First-principles data

- CmTiMoO6 (space group #33): r2SCAN+U cell volume per atom 12 Å3/atom
- TlTaO3F2(3 1 0) surface (space group #9): r2SCAN surface energy per unit area 0.8 J/m^2
- NaMgScTeSe2(01-15) surface (space group #160): r2SCAN surface energy per unit area 0.5 J/m^2
- GaZr7N8 (space group #225): r2SCAN incompressibility 250 GPa
- Ti6PtPb (space group Pmna): r2SCAN cell volume per atom 17 Å3/atom
- MgCd5As4 (space group #73): r2SCAN+rVV10 E_f -0.3 eV per atom
- Mg3In2B2 (space group #166): r2SCAN incompressibility 73 GPa
- calcium metavanadate (space group #12): r2SCAN Raman scattering efficiency of the strongest peak in the 120–400 cm⁻¹ range 534.9 10⁻⁹ per cm and steradian, total Raman efficiency S_tot in the 120–400 cm⁻¹ window without LO lines 1258.6 10⁻⁹ per cm and steradian
- Lu3SiSe2 (space group #71), pair: Se Si: a learned potential ML-potential energy change for the most favourable interchange of two atoms (ML-relaxed cells, not DFT-relaxed) 0.40 eV, energy above the parent crystal of the most favorable other chemical ordering, from a machine-learning interatomic potential in cells optimized by it and not by DFT (smallest cells, or any if clearly below the parent) 41 meV atom⁻¹
- Co2RhS4 (space group Imma): r2SCAN E_f -0.6 eV per atom
- SnSiF6 (space group R-3m): r2SCAN ¹¹⁹Sn quadrupole splitting 0.15 mm/s
- CuZnGe3P5 (space group #1), temperature: 300: Boltzmann equation in r2SCAN+rVV10 average lattice thermal conductivity at 300 K (r2SCAN+rVV10) 35.6 W/(m K), smallest principal value of the lattice thermal conductivity tensor at 300 K from the Boltzmann transport equation with r²SCAN 34.34 W/(m K), κ_L,max/κ_L,min at 300 K (r2SCAN, BTE) 1.07, average phonon broadening relative to mode frequency at 300 K from the BTE with the r2SCAN functional 0.62 %, fractional contribution of intermode tunnelling to κ_ph at T = 300 K from the phonon Boltzmann equation in r2SCAN 0.38 %
- beryllium tungstate (space group #216): r2SCAN density 3.58 g/cc, energy relative to competing phases 45 meV atom⁻¹, cohesion energy 6.34 eV per atom
- NiMo(BO3)2 (space group #148): r2SCAN+U calculated E_g^dir 1.88 eV
- Gd6WO12 (space group #148): Boltzmann equation in r2SCAN (remark: without scattering by spins) κ_L,max/κ_L,min at 300 K (r2SCAN, BTE) 1.31, smallest principal value of the lattice thermal conductivity tensor at 300 K from the Boltzmann transport equation with r²SCAN 3.64 W/(m K), directionally averaged lattice contribution to the thermal conductivity at 300 K (DFT, r2SCAN) 4 W/(m K)
- YAlF6 (space group R-3): r2SCAN cell volume per atom 15 Å3/atom
- CuMgHg2GaTe5 (space group #20): r2SCAN+rVV10 cell volume per atom 31 Å3/atom
- chalcopyrite zinc germanium nitride: GLLB-SC calculated GLLB-SC band gap 2.81 eV [measured: ZnGeN2 (Pna21): band gap = 3.4 eV (photoluminescence)]
- Hf2Pt2InSb (space group P-4m2): PBEsol cell volume per atom 21 Å3/atom
- CsHgInSe3 (space group #15), temperature: 300: Boltzmann equation in r2SCAN+rVV10 r2SCAN+vdW average phonon linewidth-to-frequency ratio at 300 K 9.7 %
- Ag2Mg5Cd3I18 (space group #5): self-consistent phonons (a learned potential corrected by r2SCAN+rVV10, on DFT's structure as the potential relaxed it when warm) degree of anharmonicity at 300 K (SCPH, machine-learned potential corrected to r2SCAN+rVV10) 0.37
- Os8Al4Ge3Si6 (space group #9): r2SCAN E_f -0.4 eV per atom
- Rb2Li2Mg3H5F5 (space group Immm): HSE06 calculated energy band gap 4.9 eV
- graftonite-type ferrous phosphate: r2SCAN+U incompressibility 89 GPa
- pretulite (scandium phosphate): r2SCAN G-modulus 88 GPa, modulus of elasticity 226 GPa
- sodium hexafluoroaluminate (space group #146): r2SCAN incompressibility 55 GPa
- RuRh3In4 (space group #146): r2SCAN phonon-limited resistivity at 300 K along the most conductive direction (r2SCAN, with any spin-orbit correction) 48.07 micro-ohm cm
- Os4Ga2Al2Ge3 (space group #116): r2SCAN density 11.98 g/cc, energy relative to competing phases 38 meV atom⁻¹, cohesion energy 5.41 eV per atom
- Li5AgTa2Te8 (space group #111): r2SCAN density 4.41 g/cc, energy relative to competing phases 28 meV atom⁻¹, cohesion energy 3.52 eV per atom
- niobium dioxide (space group #14): r2SCAN cell volume per atom 12 Å3/atom [measured: NbO2 (I41/a): volume = 11.71 Å³/atom (diffraction)]
- KNaTaWO6 (space group #166): r2SCAN G-modulus 127 GPa, modulus of elasticity 319 GPa
- AlH3 (space group R-3c): r2SCAN cell volume per atom 8 Å3/atom [measured: AlH3 (Pnnm): volume = 9.52 Å³/atom (293 K, diffraction)]